DFT results

1. rhombohedral CsGeI₃, lattice parameters and atomic positions from r2SCAN+rVV10: r2SCANh calculated E_g^dir 1.14 eV [lab value: band gap = 1.6 eV]
2. half-Heusler HfCoSb: rev-vdW-DF2 elastic modulus C33 284 GPa, elastic modulus C44 74.0 GPa, elastic modulus C66 74.0 GPa
3. cubic TiH₂: optB86b-vdW volume per atom 7.1 Å³ per atom [lab value: volume = 7.42 Å³/atom (diffraction)]
4. layered Cs₃Sb₂I₉: optB88-vdW a 8.425 Å, lattice parameter c 10.421 Å [lab value: a = 8.46, c = 10.398 Å (diffraction)]
5. Magnéli phase V₄O₇: rev-vdW-DF2 m_spin(V) 1.24 μB
6. L12 ScRh₃: HSE06+D3 volume per atom 14.0 Å³ per atom [lab value: volume = 14.81 Å³/atom (diffraction)]
7. monoclinic LaNbO₄: DFT (LDA) (remark: of the electrons alone, at long wavelengths) index of refraction (n) 2.24, birefringence 0.126 [lab value: refractive index = 2.077 (fergusonite, single crystal, least principal value)]
8. Bi4Ge3O12 [I-43d]: DFT-r2SCAN cohesive energy per atom 4.45 eV/atom
9. pyrochlore Sn₂Ta₂O₇: BEEF-vdW ΔE_f -2.24 eV/atom
10. chalcopyrite CuInS₂: DFT-r2SCAN longitudinal elastic wave velocity 4.81 km s⁻¹, transverse acoustic velocity 2.39 km s⁻¹, T_D 285 K [lab value: Debye temperature = 264 K (chalcopyrite)]
11. NaCl-type NaI: r2SCAN+rVV10 longitudinal elastic wave velocity 2.97 km s⁻¹, transverse acoustic velocity 1.70 km s⁻¹, T_D 174 K [lab value: longitudinal speed of sound = 2.731 km/s (NaCl structure, polycrystal, derived from elastic constants and density, VRH average), transverse speed of sound = 1.518 km/s (NaCl structure, polycrystal, derived from elastic constants and density, VRH average), Debye temperature = 163 K (from elastic constants)]
12. Ba2CoWO6 [Fm-3m]: DFT-PBE volume per atom 13.6 Å³ per atom [lab value: volume = 13.30 Å³/atom (diffraction)]
13. c-Zr3N4 [I-43d]: DFT-PBEsol ΔE_f -1.70 eV/atom
14. alpha-SnS: r2SCAN+rVV10 calculated bandgap 0.98 eV [lab value: band gap = 1.08 eV (300 K, optical absorption)]
15. Co2MnSn [Fm-3m]: BLYP volume per atom 14.1 Å³ per atom [lab value: volume = 13.57 Å³/atom (diffraction)]
16. half-Heusler MnIrSn: vdW-DF3-opt2 ΔE_f -0.06 eV/atom
17. antifluorite Li₂Se: r2SCAN+D3 a 5.921 Å [lab value: a = 6.017 Å (antifluorite)]
18. Heusler Pd₂HfAl [Fm3̄m]: HSEsol volume per atom 15.9 Å³ per atom
19. CaIrO3 [Cmcm]: r2SCAN+D3 bulk modulus K 185 GPa [lab value: bulk modulus = 181 GPa (single crystal, single-crystal compression to 8 GPa)]
20. Ba₃Gd₂P₄S₁₆ [Pbcn], geometry optimized with r2SCAN: PBE0 calculated E_g^dir 4.16 eV
21. marcasite-type RuSb2 [Pnnm]: DFT-HSE06 calculated bandgap 0.49 eV [lab value: band gap = 0.3 eV (powder, 300 K, thermal activation of conductivity)]
22. zinc-blende ZnSe: optB88-vdW (remark: without LO-TO splitting) top zone-centre optical mode 198 cm-1 [lab value: highest zone-centre phonon = 205 cm⁻¹ (zinc blende, powder, 300 K, Raman scattering)]
23. K₃Ta₂AsSe₁₁ [Cc]: BEEF-vdW calculated E_g^dir 1.30 eV
24. LiZnPO4 [Cc]: PBE0 (remark: of the electrons alone, at long wavelengths) index of refraction (n) 1.57, birefringence 0.00910